Simulation summary

K₃SiH₇ [P4/mbm, No. 127] by LDA => hole mass (harmonic mean over directions) 1.835 m_e
PbGeSi4N8 [I-4] by GGA-PBEsol => theoretical smallest direct gap 2.053 eV
MoCl3 [Pm-3m], at 0.5 GPa by GGA-PBEsol (remark: doubtful: two programs disagree under PBEsol) => reflectance at 589 nm 38.05 %, refractive index at 589 nm 0.305, extinction coefficient at 589 nm 0.517, extinction coefficient at 193 nm 0.966
Cs₃H₂F [I4/mmm, No. 139] by r²SCAN => volume 30.1 Å³/atom
SnPt2S2Se4 [P3m1] by r²SCAN+rVV10 => density of states within about 0.2 eV of the Fermi level 0.086 states/eV per atom
orthorhombic copper germanium selenide, +2.25% [010] uniaxial strain by PET-OMat-S (machine-learned potential) => volume 22.5 Å³/atom; vs experiment: unstrained Cu2GeSe3 (Cc): volume = 21.48 Å³/atom (293 K, diffraction)
TaCoIr intermetallic [Cmmm, No. 65] by r²SCAN => density 17.18 g/cm³, mean distance to the nearest neighbour 2.585 Å
In4AlP4As [R3m] by mBEEF (remark: doubtful: it includes the strain energy of another functional's geometry) => formation energy -0.37 eV/atom
HfZrS₃Se [Pm, No. 6] by vdW-DF2 (remark: without LO-TO splitting) => highest zone-center phonon frequency 296 cm-1
Hf₂Nb₂WC₅ (hafnium niobium tungsten carbide) [R3m, No. 160], biaxial ε_∥ = -0.8%, (0001) plane by TM => theoretical band gap 0.00 eV
MnCuZn₆ intermetallic [P4/mmm, No. 123], biaxial ε_∥ = +1%, (001) plane by PET-OMat-S (machine-learned potential) => volume 14.0 Å³/atom
AuAlGeSe₄ [I4̄, No. 82] by HSE (remark: doubtful) => hole mass (harmonic mean over directions) 1.282 m_e
Cr₃Co intermetallic [Pm3̄n, No. 223], -0.8% [001] uniaxial strain by GGA-PBEsol => density of states within about 0.2 eV of the Fermi level 1.451 states/eV per atom, spin polarisation near the Fermi level -8.84 %, largest spin moment on one atom 0.659 μB, magnetocrystalline anisotropy (positive for an easy axis) 0.003 meV/atom, magnetocrystalline anisotropy per volume (positive for an easy axis) 0.049 MJ/m³, orbital moment of the most magnetic element 0.035 μB
MgMn3SeSTe2 [Cm] by HSE => formation energy -0.98 eV/atom
Ca₂LaPt₂PdGe₃ [Amm2, No. 38] by vdW-DF-cx (remark: doubtful: it includes the strain energy of another functional's geometry) => formation energy -0.87 eV/atom
Ni₄In₃Sn₃Sb₂ (nickel indium tin antimonide) [R3m, No. 160] by r²SCAN => density of states within about 0.4 eV of the Fermi level 0.365 states/eV per atom
rock salt cadmium monosulfide [Fm3̄m, No. 225], biaxial ε_∥ = +2.4%, (111) plane by GGA-PBEsol (remark: doubtful: the gap is so narrow that the bands may be crossed or inverted) => theoretical smallest direct gap 1.387 eV; vs experiment: unstrained CdS (greenockite, P63mc): band gap = 2.4 eV
Ru₆SiSb [P4/mmm, No. 123] by GGA-PBEsol => formation energy 0.15 eV/atom
weberite-type La₃NbO₇ [Pnma, No. 62], biaxial ε_∥ = -1.2%, (100) plane by HSE (remark: doubtful) => mean electron effective mass 1.67 m_e
AgIn5 [I4/mcm] by SevenNet-l3i5 (machine-learned potential) => lowest optical phonon at the zone centre (negative if imaginary) 25.17 cm⁻¹
La₂FeAlO₆ (lanthanum iron aluminum oxide) [C2/m, No. 12] by GGA-PBEsol (remark: doubtful) => hole mass (harmonic mean over directions) 1.684 m_e
Fe7Ru3PdNi3 [P4mm] by r²SCAN (remark: doubtful) => net magnetic moment 1.50 μB/atom
CoPt₆Sn intermetallic [P4/mmm, No. 123] by HSE => density of states within about 0.2 eV of the Fermi level 0.354 states/eV per atom, spin polarisation near the Fermi level -13.16 %, largest spin moment on one atom 2.535 μB
AgHgPS₄ [I4̄, No. 82] by BEEF-vdW => formation energy -0.21 eV/atom
HfTa₃Nb₂Ru₆ intermetallic [P4mm, No. 99] by GGA-PBEsol => bulk modulus 247 GPa
CaCu2Si2 [I4/mmm] by OFR2 => density of states within about 0.2 eV of the Fermi level 0.304 states/eV per atom
Nb₂Ir₂GaBi intermetallic [I4̄2d, No. 122] by r²SCAN+rVV10 => formation energy -0.46 eV/atom
Y₄CoIrPd intermetallic [P2/m, No. 10] by LDA (remark: doubtful: it includes the strain energy of another functional's geometry) => formation energy -0.54 eV/atom
Mn3Ga [Pm-3m] by r²SCAN (remark: doubtful: the cell is unstable against strain in DFT) => longitudinal speed of sound in a polycrystal 5.294 km/s, transverse speed of sound in a polycrystal 3.058 km/s, elastic Debye temperature 418.1 K
Rb₂GeBr₃Cl₂I [P1, No. 1] by optB88-vdW => mean electron effective mass 0.89 m_e
Y₃ScGeBiS₂ [Pm, No. 6] by r²SCAN => mean distance from the S site to its 6 nearest neighbours 2.861 Å
Nb₂RuIrO₈ (niobium ruthenium iridium oxide) [Imm2, No. 44] by HSE => theoretical band gap 1.37 eV